DFT results

YScSi2O7 (C2) was studied in HSE, where its theoretical least direct gap equals 6.78 eV.
Within r²SCAN, cubic PdSe2 is found to have an energy of formation of -0.28 eV per atom.
YbNi4Au (F-43m) was studied in r²SCAN (remark: the magnetic order is undecided), where its net moment equals 0.38 μB per atom.
TlPb2LuS4 (Cmmm) was studied in HSE, where its theoretical band gap equals 1.06 eV.
Within r2SCAN+U, CrRh2VO6 (Pc) is found to have a largest atomic moment of 2.43 μB, a magnetisation of 0.57 T and a lead of parallel spins over the best other order of 5 meV per magnetic atom.
Within r2SCAN+rVV10, KCdBi (P4/nmm) is found to have an energy of formation of -0.42 eV per atom.
MnTiBr5 (C222_1) (double counting: following, kelvin: 600) was studied in PBEsol+DMFT at 600 K, paramagnetic, where its gap of the paramagnet by DMFT equals 0.5 eV and its paramagnet's largest lasting local moment along one axis by DMFT equals 4.8 μB.
LiBH4 (P4_2/nmc) was studied in r2SCAN+D4, where its energy of formation equals -0.35 eV per atom. In experiments on LiBH4 (Pnma), the formation enthalpy is -184.7 kJ/mol (298 K).
LiScTiO4 (I-4m2) was studied in r²SCAN, where its energy of formation equals -3.25 eV per atom.
EuW2Si2C (P4/mmm) was studied in r²SCAN, where its volume equals 16.0 Å³ per atom.
Within r²SCAN, LiSn2P2 (R-3m) is found to have a volume of 22.3 Å³ per atom.
Na3Mn2O5 (P-1) was studied in r2SCAN+U, where its energy of formation equals -1.95 eV per atom.
Within r2SCAN+rVV10, NaCuF4 (P2_1) is found to have a volume of 11.7 Å³ per atom.
hexagonal BaTiO3 was studied in G₀W₀@r2SCAN, where its excess of the least direct gap over the band gap by G0W0 from r2SCAN equals 0.00 eV.
Within r2SCAN+U, NiMn2O6 (P-31m) is found to have a largest atomic moment of 2.68 μB, a magnetisation of 0.71 T and a lead of parallel spins over the best other order of 1 meV per magnetic atom.
Ce2SbO2 (I4/mmm) was studied in r²SCAN, where its volume equals 20.6 Å³ per atom. In the lab, it shows a volume of 22.05 Å³/atom (diffraction).
RhGe3P3 (R3m) was studied in r²SCAN, where its volume equals 18.3 Å³ per atom.
LiRhSiO4 (Pnma) was studied in r²SCAN, where its volume equals 9.8 Å³ per atom.
LiNiO2 (C2/c) was studied in HSE, where its theoretical least direct gap equals 2.28 eV and its density equals 4.91 g/cm³. Measurements on LiNiO2 (R-3m) find a band gap of 0.4 eV (powder) and a density of 4.8 g/cm³.
TiCl2F (Immm) was studied in r²SCAN, where its net moment equals 0.00 μB per atom.
Within r²SCAN, Zr2CS (R-3m) is found to have a density of 6.01 g/cm³, a cohesive energy of 6.97 eV/atom and a states at Fermi level of 0.324 per eV per atom. Experiment gives Zr2CS (P63/mmc) a density of 6.2 g/cm³.
GdIrSn (P-62m) was studied in r²SCAN, where its largest atomic moment equals 7.10 μB, its magnetisation equals 1.32 T, its size of the spin polarisation at Fermi level equals 0.0 % and its lead of parallel spins over the best other order equals 4 meV per magnetic atom.
pyrargyrite Ag3SbS3 was studied in r²SCAN, where its volume equals 22.8 Å³ per atom. When Ag3SbS3 (R3c) is measured, the volume is 21.91 Å³/atom (diffraction).
BPO4 (C222_1) was studied in r²SCAN, where its density equals 2.86 g/cm³, its energy above competing phases equals 16 meV/atom and its cohesive energy equals 5.95 eV/atom. Measurements on BPO4 (tetragonal, I-4) find a density of 2.804 g/cm³ (X-ray density, grown by chemical transport).